According to hybrid DFT (HSE06), MgCO3·5H2O (P1) has a computed smallest valence-to-conduction band separation at the same k-point of 6.53 eV.
According to hybrid DFT (HSE06), Tl2BaGeTe4 (P-421c) has a computed smallest valence-to-conduction band separation at the same k-point of 1.15 eV.
According to r2SCAN+U, VRu2O4F2 (C2/m) has a computed smallest valence-to-conduction band separation at the same k-point of 0.51 eV.
Measurements on FeV2O4 (Fd-3m) find a density of 4.86 g/cm³ (spinel, X-ray density). According to HSE06+D3, FeV2O4 (Fd-3m) has a computed smallest valence-to-conduction band separation at the same k-point of 2.31 eV, a calculated density of 5.01 g cm⁻³ and a formation energy ΔEcp relative to the most competing phases of -58 meV atom⁻¹.
According to r2SCAN+U, ScMnMgO4 (Cm) has a computed smallest valence-to-conduction band separation at the same k-point of 0.33 eV.
When ZrSe2 (P-3m1) is measured, the smallest direct gap is 1.61 eV. According to r2SCAN+rVV10, zirconium diselenide (ZrSe2) (R-3m) has a computed smallest valence-to-conduction band separation at the same k-point of 1.38 eV.
According to r2SCAN+U, In2Ni2O5 (P2/c) has a computed smallest valence-to-conduction band separation at the same k-point of 1.85 eV.
At the hybrid DFT (HSE06) level, Zn2SeS (Pca21) shows a computed smallest valence-to-conduction band separation at the same k-point of 2.94 eV.
According to HSEsol, Mg2BaP2 (Pnma) has a computed smallest valence-to-conduction band separation at the same k-point of 1.77 eV and a calculated density of 3.47 g cm⁻³.
At the DFT (r2SCAN) level, ZnMgCa2As2Cl2 (P3m1) shows a computed smallest valence-to-conduction band separation at the same k-point of 1.87 eV.
At the r2SCAN+rVV10 level, RuZrF8 (P2/m) shows a computed smallest valence-to-conduction band separation at the same k-point of 0.96 eV.
According to hybrid DFT (HSE06), Pb12Cs12B12Se37 (P1) has a computed smallest valence-to-conduction band separation at the same k-point of 2.72 eV and a computed Eg (with SOC) of 2.40 eV.
At the r2SCAN+rVV10 level, HfCrO5 (I212121) shows a computed smallest valence-to-conduction band separation at the same k-point of 1.84 eV.
According to r2SCAN+rVV10, Sn2CaSe4F2 (R-3m) has a computed smallest valence-to-conduction band separation at the same k-point of 1.31 eV.
In experiments on La2Si2O7 (type G (pseudo-orthorhombic, P21/n), P21/c), the density is 4.61 g/cm³ (powder, 293 K, pycnometer). At the hybrid DFT (HSE06) level, La2Si2O7 (Pnma) shows a computed smallest valence-to-conduction band separation at the same k-point of 6.80 eV, a calculated density of 4.59 g cm⁻³ and a formation energy ΔEcp relative to the most competing phases of 10 meV atom⁻¹.
According to DFT (r2SCAN), GaLiSi2 (Imm2) has a computed smallest valence-to-conduction band separation at the same k-point of 0.61 eV.
According to DFT (r2SCAN), BaCrHfO6 (Pc) has a computed smallest valence-to-conduction band separation at the same k-point of 1.73 eV.
At the r2SCAN+rVV10 level, TcClF3 (Cmm2) shows a computed smallest valence-to-conduction band separation at the same k-point of 1.84 eV.
According to hybrid DFT (HSE06), SrTiIrO6 (P312) has a computed smallest valence-to-conduction band separation at the same k-point of 2.13 eV.
According to hybrid DFT (HSE06), Li2GeIrO6 (Pnn2) has a computed smallest valence-to-conduction band separation at the same k-point of 1.93 eV.
At the r2SCAN+rVV10 level, Ge2Si3Se5 (P-1) shows a computed smallest valence-to-conduction band separation at the same k-point of 1.14 eV.
At the DFT (r2SCAN) level, TiAl3O6 (R32) shows a computed smallest valence-to-conduction band separation at the same k-point of 0.80 eV.
At the hybrid DFT (HSE06) level, Dy2MgS4 (I-42d) (remark: 4f levels left out) shows a computed smallest valence-to-conduction band separation at the same k-point of 3.22 eV.
At the hybrid DFT (HSE06) level, BeCu2O3 (I-4m2) shows a computed smallest valence-to-conduction band separation at the same k-point of 2.93 eV, a calculated density of 5.43 g cm⁻³ and a formation energy ΔEcp relative to the most competing phases of 26 meV atom⁻¹.
At the hybrid DFT (HSE06) level, zinc orthophosphate (Zn3(PO4)2) (P-1) shows a computed smallest valence-to-conduction band separation at the same k-point of 5.59 eV.
At the hybrid DFT (HSE06) level, In2HgBaTe4 (P4/nbm) shows a computed smallest valence-to-conduction band separation at the same k-point of 0.50 eV.
According to hybrid DFT (HSE06), Ca2As2O7 (Imma) has a computed smallest valence-to-conduction band separation at the same k-point of 3.39 eV.
Experiment gives AgAlS2 (I-42d) a band gap of 3.13 eV (single crystal, room-temperature gap). At the hybrid DFT (HSE06) level, silver aluminium sulfide (AgAlS2) (P-4m2) shows a computed smallest valence-to-conduction band separation at the same k-point of 2.70 eV.
When SrAl2O4 (P21) is measured, the band gap is 6.5 eV. At the hybrid DFT (HSE06) level, strontium aluminate (SrAl2O4) (P63) shows a computed smallest valence-to-conduction band separation at the same k-point of 5.83 eV.
According to hybrid DFT (HSE06), K3LiMg2Mn2Zn7P8Te (Cm) has a computed smallest valence-to-conduction band separation at the same k-point of 1.69 eV.
At the DFT (r2SCAN) level, Al3NiSiN5 (P21) shows a computed smallest valence-to-conduction band separation at the same k-point of 0.95 eV.
At the hybrid DFT (HSE06) level, RuGaSr2O6 (I4/m) shows a computed smallest valence-to-conduction band separation at the same k-point of 2.52 eV.